* Ca2MoO4 (C2/m), element: Li: r2SCAN+U maximum lattice strain upon complete lithium intercalation 2.4 %, average lithium insertion voltage 1.70 V, Li insertion capacity 108 mAh/g
* Ag2Pb3Se4 (R-3m): r2SCAN+rVV10 average volume per atom 26.3 Å³/atom
* LiLuS2 (R-3m): HSE06 calculated Eg (direct) 4.25 eV
* CuS2 (P-421m): PBE ΔEf -0.09 eV atom⁻¹
* Li2SiAs2 (Fdd2), start: r²SCAN: GW (G₀W₀@r2SCAN) calculated Eg 2.49 eV
* TlFeO2 (Ima2): r2SCAN+U mass density 7.47 g/cm^3, energy relative to competing phases -15 meV per atom
* Cr2Na5Nb3O10 (P3m1): r2SCAN largest atom-resolved magnetic moment 2.41 μB, μ0M 0.00 T, energy gain of the FM state over the most stable alternative spin configuration -34 meV per magnetic atom
* B6Gd (Pm-3m): PBE mass density 5.30 g/cm^3, energy relative to competing phases -24 meV per atom, cohesive energy per atom 6.34 eV atom⁻¹, N(EF) 0.25 per eV per atom [lab value: density = 5.31 g/cm³ (nominal MB6, borothermal reduction, pycnometry)]
* scheelite O4SrW: HSE06 ΔEf -2.69 eV atom⁻¹ [lab value: formation enthalpy = -1639 kJ/mol (298 K, Barin's thermochemical tables)]
* K3FeO5 (I4/mcm): r2SCAN+U ΔEf -1.29 eV atom⁻¹
* BiF8La (Cccm): r2SCAN total magnetic moment per atom 0.00 μB per atom
* ordered HgPdSe1.5S0.5 (P1): HSE06 calculated Eg 1.31 eV